{"compound": "TiZrBa₂O₆", "space_group": "P4/mmm", "system": "-2.4% (100) biaxial strain", "method": "DFT-PBE", "computed lowest direct band-gap energy E_dir [eV]": 2.337}
{"compound": "tetragonal zinc diphosphide", "method": "PET-OMat-S (machine-learned potential)", "formation energy per atom [eV atom⁻¹]": -0.25, "experiment": "formation enthalpy = -101.7 kJ/mol (tetragonal, 298 K)"}
{"compound": "NiRuSi₄", "space_group": "R-3m", "method": "DFT-PBE", "mean density of states in a window of roughly ±0.2 eV centred on EF [states/eV per atom]": 0.350}
{"compound": "Mn₃CaLi₂O₈", "space_group": "R-3m", "method": "SevenNet-l3i5 (machine-learned potential)", "C44 [GPa]": 25.26, "isotropic Poisson ratio (VRH)": 0.275, "polycrystalline P-wave velocity [km/s]": 6.287, "polycrystalline shear wave velocity [km/s]": 3.502, "θD from the mean sound velocity [K]": 507.5}
{"compound": "NaAsF4", "space_group": "R-3m", "method": "DFT-PBE", "crystallographic density Dx [g/cc]": 3.657, "average distance from each atom to its closest neighbor [angstrom]": 2.179, "lattice parameter along the a axis [angstrom]": 3.889, "c [angstrom]": 18.08, "⟨d⟩ from the As site to its 8 NNs [angstrom]": 2.224}
{"compound": "Co₆Fe", "space_group": "R-3m", "system": "-0.75% (0001) biaxial strain", "method": "DFT-PBEsol", "mean density of states in a window of roughly ±0.2 eV centred on EF [states/eV per atom]": 1.130, "near-EF spin polarization [%]": -57.16, "maximum site-projected spin moment [μ_B]": 2.156, "strain energy [meV atom⁻¹]": 1.711, "average in-plane stress (tensile positive) [GPa]": -3.686}
{"compound": "chalcopyrite lithium gallium selenide", "method": "DFT-PBEsol", "wavenumber of the lowest-lying optical phonon at the Brillouin zone centre (negative if imaginary) [cm-1]": 66.00, "mean electronic dielectric constant ε∞": 5.986, "directionally averaged long-wavelength refractive index": 2.446, "signed birefringence (nε − nω)": 0.097}
{"compound": "LiNiY₂Mg", "space_group": "Cmmm", "method": "LAK", "mean density of states in a window of roughly ±0.2 eV centred on EF [states/eV per atom]": 0.613}
{"compound": "TaTiGeSi₃", "space_group": "C222", "method": "DFT-r2SCAN", "mean density of states in a window of roughly ±0.4 eV centred on EF [states/eV per atom]": 0.277}
{"compound": "ZrGeO₄ (zirconium germanate)", "space_group": "P4/mmm", "method": "DFT-PBE", "remark": "without LO-TO splitting", "maximum zone-center phonon frequency (no LO-TO splitting) [cm-1]": 654, "experiment": "ZrGeO4 (I41/a): highest zone-centre phonon = 802 cm⁻¹ (powder, Raman spectroscopy)"}
{"compound": "Ir₆LaLuB₄", "space_group": "P6/mmm", "system": "+3% strain applied along the [0001] axis", "method": "DFT-PBE", "mean density of states in a window of roughly ±0.4 eV centred on EF [states/eV per atom]": 0.368, "tension-positive uniaxial stress [GPa]": 7.996}
{"compound": "Cu2InGaO4", "space_group": "Imm2", "method": "SevenNet-0 (machine-learned potential)", "remark": "without LO-TO splitting", "maximum zone-center phonon frequency (no LO-TO splitting) [cm-1]": 712}
{"compound": "Hg₄S₃Te", "space_group": "I-42m", "system": "I-42m ordering", "method": "SevenNet-l3i5 (machine-learned potential)", "volume per atom [Å3/atom]": 29.2}
{"compound": "PbCdS2", "space_group": "R-3m", "method": "PET-MAD-S 1.6 (machine-learned potential)", "isotropic shear modulus μ (Hill approximation) [GPa]": 25.35, "VRH-averaged elastic modulus E [GPa]": 67.47, "C11 [GPa]": 96.94, "C12 [GPa]": 52.57, "C13 [GPa]": 49.71, "C33 [GPa]": 100.6}
{"compound": "Heusler MnNi₂Ge", "method": "DFT-r2SCAN", "volume per atom [Å3/atom]": 12.0}
{"compound": "TiHf₂CN₂", "space_group": "Imm2", "system": "+0.75% (001) biaxial strain", "method": "DFT-r2SCAN", "maximum distance from N to its first-shell neighbors [angstrom]": 2.272, "relative change in the (001) interplanar spacing [%]": -0.409}
{"compound": "zinc-blende mercury selenide", "system": "(111) in-plane biaxial strain of +2.4%, no out-of-plane cell relaxation", "method": "Stillinger-Weber (force field)", "remark": "without LO-TO splitting", "maximum zone-center phonon frequency (no LO-TO splitting) [cm-1]": 207, "experiment": "unstrained HgSe (F-43m): highest zone-centre phonon = 133 cm⁻¹ (90 K, Raman scattering)"}
{"compound": "HfSi₂N₄", "space_group": "I-42d", "method": "DFT-PBE", "crystallographic density Dx [g/cc]": 6.486, "average distance from each atom to its closest neighbor [angstrom]": 1.797, "lattice parameter along the a axis [angstrom]": 7.127, "c [angstrom]": 5.861, "⟨d⟩ from the Hf site to its 4 NNs [angstrom]": 2.121}
{"compound": "CrNiNaF₆", "space_group": "P4₂nm", "method": "PBE+U", "lattice parameter along the a axis [angstrom]": 4.847, "c [angstrom]": 9.492}
{"compound": "IrO₂ (iridium oxide)", "system": "two-dimensional (2D) nanosheet, isotropic in-plane strain of +0.5%", "method": "vdW-DF", "computed bandgap [eV]": 0.00}
{"compound": "CrScGe₂", "space_group": "Cmcm", "system": "cell parameters taken from YCrGe₂", "method": "DFT-PBEsol", "mean density of states in a window of roughly ±0.2 eV centred on EF [states/eV per atom]": 0.679, "near-EF spin polarization [%]": 0.80, "maximum site-projected spin moment [μ_B]": 2.070}
{"compound": "PI3", "space_group": "P63", "method": "rev-vdW-DF2", "K0 [GPa]": 9}
{"compound": "Co₂RhIr", "space_group": "P3m1", "method": "DFT-PBEsol", "⟨vF⟩ [10⁵ m/s]": 3.520, "near-EF spin polarization [%]": 2.03, "maximum site-projected spin moment [μ_B]": 1.686, "free-carrier plasma energy averaged over all directions [eV]": 6.113, "ωp (basal plane) [eV]": 6.496, "c-axis Drude plasma frequency [eV]": 5.266}
{"compound": "GeSi₃O₈", "space_group": "P3", "method": "DFT-PBEsol", "formation energy per atom [eV atom⁻¹]": -2.57}